Computed values

r2SCAN+rVV10 predicts that O1-nickel dioxide has a lattice parameter along the a axis of 2.772 Å, a cell parameter along the c axis of 4.335 Å, a ρ of 5.221 g cm⁻³, a mean NN distance of 1.856 Å and an avg. distance from Ni to its 6 NNs of 1.856 Å.

DFT (r2SCAN) predicts that ordered ScTe0.5Se0.5 in R3m has a lattice parameter along the a axis of 3.904 Å, a cell parameter along the c axis of 20.70 Å, a ρ of 5.406 g cm⁻³, a mean NN distance of 2.765 Å and an avg. distance from Sc to its 6 NNs of 2.844 Å.

DFT (r2SCAN) gives rock-salt cadmium oxide a lattice parameter along the a axis of 4.706 Å, a ρ of 8.184 g cm⁻³, a mean NN distance of 2.353 Å and an avg. distance from Cd to its 6 NNs of 2.353 Å. In the lab, it shows a = 4.695 Å (cubic) and a density of 8.15 g/cm³ (293 K, crystalline).

DFT (PBEsol) gives FeNiAu2 in P4mm a lattice parameter along the a axis of 2.767 Å, a ρ of 15.05 g cm⁻³, a mean NN distance of 2.555 Å and an avg. distance from Fe to its 12 NNs of 2.632 Å.

DFT (r2SCAN) gives Nb2Co2In in P4/mbm a lattice parameter along the a axis of 7.026 Å, a cell parameter along the c axis of 3.070 Å, a ρ of 9.169 g cm⁻³, a mean NN distance of 2.579 Å and an avg. distance from In to its 14 NNs of 2.963 Å.

r2SCAN+D3(BJ) gives a sheet of Ni3GeTe2 (two layers, turned 180°, Te over Te) a lattice parameter along the a axis of 3.900 Å, a mean NN distance of 2.458 Å, a thickness between the outermost atoms of 13.90 Å and a center-to-center interlayer distance of 8.766 Å.

DFT (r2SCAN) predicts that Ta4FeCo in I422 has a lattice parameter along the a axis of 6.047 Å, a cell parameter along the c axis of 5.056 Å, a ρ of 15.06 g cm⁻³, a mean NN distance of 2.571 Å and an avg. distance from Ta to its 15 NNs of 2.977 Å.

r2SCAN+D3(BJ) predicts that TaS2 (tantalum disulfide) in R-3m has a lattice parameter along the a axis of 3.364 Å, a cell parameter along the c axis of 35.91 Å, a ρ of 6.938 g cm⁻³, a mean NN distance of 2.465 Å and an avg. distance from S to its 3 NNs of 2.465 Å. Experiment gives it a = 3.34, c = 35.94 Å (delta). Experiment gives TaS2 (trigonal) a density of 7.1 g/cm³ (powder, pyknometric).

hybrid DFT (HSE06) predicts that In3P2As in I-4m2 has a lattice parameter along the a axis of 4.220 Å, a cell parameter along the c axis of 17.89 Å, a ρ of 5.016 g cm⁻³, a mean NN distance of 2.575 Å and an avg. distance from In to its 4 NNs of 2.584 Å.

rev-vdW-DF2 predicts that ordered TiI2.5Br0.5 in Amm2 has a lattice parameter along the a axis of 6.292 Å, a cell parameter along the b axis of 12.34 Å, a cell parameter along the c axis of 6.974 Å, a ρ of 4.971 g cm⁻³, a mean NN distance of 2.702 Å and an avg. distance from Ti to its 7 NNs of 2.769 Å.

DFT (r2SCAN) predicts that Ni3Si (trinickel silicide) in Pm-3m has a lattice parameter along the a axis of 3.466 Å, a ρ of 8.142 g cm⁻³, a mean NN distance of 2.451 Å and an avg. distance from Si to its 12 NNs of 2.451 Å. In experiments on it, a = 3.5 Å (L1_2) and the density is 7.87 g/cm³ (cubic, calculated from X-ray lattice constants).

DFT (PBEsol) gives LaKF4 in P4/mmm a lattice parameter along the a axis of 4.049 Å, a cell parameter along the c axis of 6.153 Å, a ρ of 4.181 g cm⁻³, a mean NN distance of 2.463 Å and an avg. distance from La to its 8 NNs of 2.420 Å.

DFT (PBEsol) predicts that ordered Zr0.5Ti0.5Mn2 in F-43m has a lattice parameter along the a axis of 6.793 Å, a ρ of 7.603 g cm⁻³, a mean NN distance of 2.534 Å and an avg. distance from Mn to its 6 NNs of 2.402 Å.

DFT (PBEsol) gives Sn3Se in Pmm2 a lattice parameter along the a axis of 4.205 Å, a cell parameter along the b axis of 6.010 Å, a cell parameter along the c axis of 4.262 Å, a ρ of 6.708 g cm⁻³, a mean NN distance of 2.903 Å and an avg. distance from Se to its 6 NNs of 3.000 Å.

DFT (PBEsol) predicts that LaCo in P6_3/mmc has a lattice parameter along the a axis of 4.663 Å, a cell parameter along the c axis of 4.564 Å, a ρ of 7.645 g cm⁻³, a mean NN distance of 2.603 Å and an avg. distance from Co to its 2 NNs of 2.282 Å.

DFT (PBEsol) predicts that CeSeCl in P4/nmm has a lattice parameter along the a axis of 4.253 Å, a cell parameter along the c axis of 7.684 Å, a ρ of 6.082 g cm⁻³, a mean NN distance of 2.927 Å and an avg. distance from Cl to its 8 NNs of 2.966 Å.

hybrid DFT (HSE06) gives wolframite-type magnesium tungstate in P2/c a lattice parameter along the a axis of 4.691 Å, a cell parameter along the b axis of 5.685 Å, a cell parameter along the c axis of 4.918 Å, a ρ of 6.892 g cm⁻³, a mean NN distance of 1.865 Å and a β (conventional cell) of 90.67 degrees. In the lab, it shows a = 4.688 Å (single crystal, 293 K, single-crystal X-ray diffraction, on the paper's own axes) and a density of 6.89 g/cm³.

DFT (PBEsol) gives Rh2CoAl3 in Cmmm a lattice parameter along the a axis of 4.150 Å, a cell parameter along the b axis of 12.43 Å, a cell parameter along the c axis of 2.946 Å, a ρ of 7.553 g cm⁻³, a mean NN distance of 2.509 Å and an avg. distance from Al to its 8 NNs of 2.544 Å.

DFT (PBEsol) predicts that Mn3Co in P-6m2 has a lattice parameter along the a axis of 2.445 Å, a cell parameter along the c axis of 7.850 Å, a ρ of 9.145 g cm⁻³, a mean NN distance of 2.413 Å and an avg. distance from Co to its 12 NNs of 2.427 Å.

r2SCAN+D3(BJ) predicts that ordered GaTe0.5S0.5 in P6_3mc has a lattice parameter along the a axis of 3.839 Å, a cell parameter along the c axis of 16.20 Å, a ρ of 4.806 g cm⁻³, a mean NN distance of 2.463 Å and an avg. distance from Te to its 3 NNs of 2.597 Å.

DFT (r2SCAN) gives NiAuCuIn in P4_2/mmc a lattice parameter along the a axis of 4.245 Å, a cell parameter along the c axis of 6.564 Å, a ρ of 12.19 g cm⁻³, a mean NN distance of 2.683 Å and an avg. distance from Ni to its 14 NNs of 2.860 Å.

DFT (r2SCAN) gives Ni3HgAl2 in P4/mmm a lattice parameter along the a axis of 2.898 Å, a cell parameter along the c axis of 9.223 Å, a ρ of 9.233 g cm⁻³, a mean NN distance of 2.501 Å and an avg. distance from Al to its 8 NNs of 2.463 Å.

DFT (r2SCAN) gives ordered TiIrSi0.5Ge0.5 in P-6m2 a lattice parameter along the a axis of 4.210 Å, a cell parameter along the c axis of 5.726 Å, a ρ of 10.97 g cm⁻³, a mean NN distance of 2.560 Å and an avg. distance from Ti to its 14 NNs of 2.827 Å.

DFT (r2SCAN) gives BaNiRuGe2 in I-4m2 a lattice parameter along the a axis of 4.061 Å, a cell parameter along the c axis of 12.61 Å, a ρ of 7.063 g cm⁻³, a mean NN distance of 2.599 Å and an avg. distance from Ni to its 4 NNs of 2.388 Å.